Calculated properties

Task: estimate the HSE result for CsBiHgTe3 (Cmcm).
Answer: theoretical Eg 1.1 eV

Q: What does HSE give for CsSrH3 (Pm-3m)?
A: The theoretical Eg is 3.9 eV.

Task: estimate the HSE result for Ca2CdP2 (Cmc21).
Answer: theoretical Eg 2.0 eV
In the lab, it shows an optical gap of 1.98 eV (at an unstated temperature, by optical measurements).

Task: estimate the HSEsol result for Rb2GeBr6 (Fm-3m).
Answer: theoretical Eg 1.8 eV

Q: What does r²SCAN give for Ta3Co3BeP2 (P-62m)?
A: The theoretical Eg is 0.0 eV.

Task: estimate the GGA-PBEsol result for SrCaCuH6 (P4/nmm).
Answer: theoretical Eg 0.0 eV

Task: estimate the HSE result for K3SnSb3 (Cm).
Answer: theoretical Eg 0.2 eV

Q: What does HSE06+D3 give for bismuth(III) oxide (P31c)?
A: The theoretical Eg is 2.6 eV.
Experiment gives Bi2O3 (α, monoclinic, P21/c) a band gap of 2.8 eV.

Q: What does HSE give for BiTeI (R3m)?
A: The theoretical Eg is 1.7 eV.
In the lab, BiTeI (trigonal polar layered, P3m1) shows a band gap of 0.36 eV (optical spectroscopy).

Task: estimate the HSE result for Rb2MnClF4 (P4/mmm).
Answer: theoretical Eg 4.0 eV

Task: estimate the HSE result for LiAlSiS4 (Pc).
Answer: theoretical Eg 4.5 eV

Task: estimate the an optimally tuned hybrid with spin-orbit coupling result for KAgPdBr6 (R3).
Answer: theoretical Eg 1.9 eV

Q: What does HSE give for BaPoO3 (P63mc)?
A: The theoretical Eg is 5.0 eV.

Q: What does r²SCAN give for Cu2CrOsO6 (R3)?
A: The theoretical Eg is 0.0 eV.

Task: estimate the r²SCANh result for AgCuMnTe2 (Cc).
Answer: theoretical Eg 1.9 eV

Q: What does HSE give for CoMnO2 (P2_1/c)?
A: The theoretical Eg is 1.9 eV.

Q: What does HSE give for CaAgP (P-62m)?
A: The theoretical Eg is 0.2 eV.

Task: estimate the HSEsol result for RbCdAs (P6_3/mmc).
Answer: theoretical Eg 0.4 eV

Task: estimate the HSE result for CsSiTe3 (Cc).
Answer: theoretical Eg 1.8 eV

Q: What does HSE give for LiLaMgSb2 (P3m1)?
A: The theoretical Eg is 1.0 eV.

Q: What does HSE give for Si2NH7 (P21)?
A: The theoretical Eg is 5.8 eV.

Task: estimate the HSE result for Ra2LaPaO6 (Fm-3m).
Answer: theoretical Eg 4.9 eV

Task: estimate the r²SCAN+D4 result for niobium oxytrifluoride (Imm2).
Answer: theoretical Eg 4.1 eV

Task: estimate the r²SCAN+U result for Ca2MnO3 (C2/m).
Answer: theoretical Eg 3.5 eV

Q: What does r²SCAN give for CuZnAlS3 (C2221)?
A: The theoretical Eg is 2.1 eV.

Task: estimate the r²SCAN+U result for Tl3MnF5 (P6_3/mcm).
Answer: theoretical Eg 2.5 eV

Q: What does r²SCAN+rVV10 give for K2PdBr5 (C2/m)?
A: The theoretical Eg is 0.1 eV.

Q: What does GGA-PBE give for Gd2CuAl (Fm-3m)?
A: The theoretical Eg is 0.0 eV.

Q: What does DD-r²SCANH with spin-orbit coupling give for LiGeI3 (P3m1)?
A: The theoretical Eg is 2.6 eV.

Q: What does GGA-PBE give for RhPd8As (Cmcm)?
A: The theoretical Eg is 0.0 eV.

Q: What does HSE give for KLiPt (P6_3/mmc)?
A: The theoretical Eg is 0.9 eV.

Task: estimate the HSE result for PdBrCl (P3m1).
Answer: theoretical Eg 2.2 eV